Calculated properties

HSE06@PBE predicts that PbSb2O6 [P-31m] has a computed bandgap of 3.07 eV. In experiments on it, the band gap is 3.54 eV (powder, UV-vis diffuse reflectance).
DFT (PBEsol) predicts that a (110)-oriented ScTaRu2 surface [Fm-3m] (film 11.1 angstroms in thickness) has a mean distance to the closest neighbouring atom of 2.636 angstrom, a slab thickness between the outermost nuclei of 9.408 angstrom and a minimum atomic pair distance r_min of 2.567 angstrom.
vdW-DF-cx predicts that a 2D sheet of BaZrTe6 [Amm2] (2-layer stack) (remark: doubtful) has a workfunction of 4.50 eV.
DFT (PBE) gives a (110)-oriented zinc-blende BP surface [F-43m] (film 20.8 angstroms in thickness) (remark: doubtful: it includes the strain energy of another functional's geometry) a γ_surf of 1.98 J/m^2.
PBE+D3 predicts that Bi substituting for Te (site 3 of 3) in Ga4Te3Se [P-3m1] (1 in 18) (remark: doubtful: it includes the strain energy of another functional's geometry) has a substitution energy of 1.23 eV.
DFT (PBEsol) predicts that the (010) surface of In2GaAlP4 [Cm] (10.0 Å film) has a conduction band minimum below the vacuum level of 4.39 eV.
MACE-MPA-0 (machine-learned potential) predicts that Sr2PbMgNb2O9 [P-3m1] has a polycrystalline shear modulus in the Voigt-Reuss-Hill approximation of 69.11 GPa, an isotropic Young's modulus in the Voigt–Reuss–Hill (VRH) scheme of 176.2 GPa, an elastic stiffness c11 of 229.4 GPa, an elastic stiffness c12 of 87.32 GPa, an elastic stiffness c13 of 80.66 GPa and an elastic stiffness c33 of 219.3 GPa.
DFT (PBE) gives a (100)-oriented NiPtGeSi surface [Pmn2_1] (film 3.6 angstroms in thickness) a workfunction of 4.82 eV.
DFT-LDA predicts that a 2D sheet of GaSbTe3 [R3m] (1 layer thick) has a ΔHf of -0.09 eV per atom.
PBE+D3(BJ) predicts that a (100)-oriented CuZnAl4 surface [I422] (film 6.1 angstroms in thickness) (remark: doubtful: it includes the strain energy of another functional's geometry) has a γ_surf of 1.36 J/m^2.
AM05 predicts that ZrHfGeSiO8 [Pmmm] has a mh* (harmonic average over directions) of 2.259 m_0.
DFT (PBE) predicts that the (10-10) surface of Zr2InC MAX phase [P63/mmc] (14.4 Å film) has a DOS within ~0.2 eV of EF of 0.529 states/eV per atom.
HSE06@PBE gives the (100) surface of HfO2 [P42/nmc] (7.2 Å film) an ionisation energy of 7.13 eV.
PET-MAD-S 1.6 (machine-learned potential) predicts that AlIr [R-3m] has a mean atomic volume of 14.2 Å³/atom.
WC gives a (110)-oriented TiNbCN surface [P4/mmm] (film 6.6 angstroms in thickness) (remark: doubtful: it includes the strain energy of another functional's geometry) a γ_surf of 1.68 J/m^2.
DFT (PBEsol) gives a (010)-oriented Si2GeSn surface [Cm] (film 10.3 angstroms in thickness) a mean distance to the closest neighbouring atom of 2.527 angstrom, a slab thickness between the outermost nuclei of 8.474 angstrom and a minimum atomic pair distance r_min of 2.403 angstrom.
HSE06 hybrid DFT gives substitutional Bi on the Ti site (site 2 of 2) in SrPbTi2O6 [P4mm] (dopant: Bi, 25%) a computed largest gap near EF of 0.838 eV, a computed electronic gap between occupied and empty levels of 0.668 eV, a net spin magnetic moment per cell of 0.998 Bohr magnetons and a maximum spin magnetic moment on a single atom of 0.233 Bohr magnetons. In the lab, Pb0.5Sr0.5TiO3 (alloy) shows an optical gap of 3.55 eV (film).
PET-OMat-S (machine-learned potential) predicts that Cu3TaSe2S2 [Cmm2] has an energy relative to the composition-weighted average of Cu3TaS4 and Cu3TaSe4 in their P-43m forms of -2.871 meV per atom.
r2SCAN meta-GGA predicts that Si4Ge3C [P-43m] has a mean atomic volume of 18.0 Å³/atom.
DFT (PBE) predicts that Zr2Sc2InGa [P-6m2] (remark: doubtful) has a DOS within ~0.4 eV of EF of 1.352 states/eV per atom.
DFT (PBEsol) gives ZrTiSi4 [F222] a DOS within ~0.2 eV of EF of 0.351 states/eV per atom.
DFT (PBE) predicts that a 2D sheet of Nb2SnPtS8 (remark: doubtful: the cell and its end members may not have kept one structure) has an enthalpy of mixing from the two-dimensional end members NbSnS4 and NbPtS4 of the same structure type of 9.233 meV per atom.
DFT-LDA predicts that substitutional Se on the Cl site in CaCl2 [R-3m] (1-in-32 replacement) has a net spin magnetic moment per cell of 0.998 Bohr magnetons and a maximum spin magnetic moment on a single atom of 0.454 Bohr magnetons.
DFT (PBE) predicts that Sr2SnZrO6 [I4/m] has a computed bandgap of 4.15 eV.
DFT (PBE) gives the (010) surface of InAl2Sb3 [Imm2] (13.5 Å film) an ionisation energy of 4.70 eV.
DFT (PBE) predicts that substitutional In on the Hg site (next to 4 S) in Cd3Hg2S4Se [R3m] (dopant: In, 25%) has a computed electronic gap between occupied and empty levels of 0.000 eV.
DFT (PBE) gives substitutional Bi on the Mg site in KMgF3 fluoroperovskite (1-in-7 replacement) a substitution energy of 7.42 eV.
DFT (PBE) gives a (001)-oriented Sc2AlAs3 surface [Immm] (film 11.5 angstroms in thickness) a γ_surf of 1.04 J/m^2.
optB86b-vdW gives YAlO3 [Imma] (remark: doubtful: it includes the strain energy of another functional's geometry) a ΔHf of -3.60 eV per atom. Experimentally, YAlO3 (perovskite, Pnma) has a formation enthalpy of -1813.4 kJ/mol (298 K).
DFT (PBE) gives a (110)-oriented Al2CoCu surface [P4/mmm] (film 4.0 angstroms in thickness) (remark: doubtful: it includes the strain energy of another functional's geometry) a γ_surf of 1.59 J/m^2.
MACE-MPA-0 (machine-learned potential) predicts that substitutional Al on the Fe site in FeCoNi2B4 [Pm] (1-in-4 replacement) has a substitution energy of 0.85 eV.
HSE06@PBE predicts that a 2D sheet of Bi2Sb2Se3Te3 [Cm] (1 layer thick) has a computed Eg (direct) of 1.454 eV.